Computed values

Within GGA-PBEsol, Ag$_{3}$Ga$_{2}$LaO$_{6}$ in C2/m (+2% uniaxial strain along [100], other dimensions held) is found to have a calculated minimum vertical band gap of 1.004 eV.
Within HSEsol, TaO2 in I41/a (+3% shear strain between [110] and [001]) (remark: doubtful: the k-points may have missed a band edge, or a crossing of bands) is found to have a calculated minimum vertical band gap of 1.494 eV. Measurements on TaO2 (P42/mnm) find a band gap of 0.3 eV (film, spectroscopic ellipsometry).
AlAs$_{4}$Ga$_{7}$P$_{4}$ in R3m was studied in GGA-PBEsol, where its calculated minimum vertical band gap equals 1.015 eV.
Al$_{4}$Sb$_{2}$SeSn in I$\bar{4}$2m was studied in HSE, where its calculated minimum vertical band gap equals 1.563 eV and its hole effective mass (harmonic mean over directions) equals 0.295 mₑ.
Mg5SnSTeSe4 in Cm was studied in HSE, where its calculated minimum vertical band gap equals 2.151 eV.
Within HSE, Al$_{3}$InSTe$_{5}$ in Cm is found to have a calculated minimum vertical band gap of 1.522 eV and a hole effective mass (harmonic mean over directions) of 0.599 mₑ.
Within HSE, V2CoIrSi2 in P-4m2 (+2% uniaxial strain along [110]) is found to have a calculated minimum vertical band gap of 1.238 eV, an energy difference ΔE with respect to the unstrained lattice of 3.816 meV/atom and a uniaxial stress (tension positive) of 4.338 GPa.
Within HSE, AsGa$_{3}$In$_{2}$P$_{4}$ in Cm (+2% uniaxial strain along [100]) is found to have a calculated minimum vertical band gap of 1.542 eV, an energy difference ΔE with respect to the unstrained lattice of 3.593 meV/atom and a uniaxial stress (tension positive) of 2.669 GPa.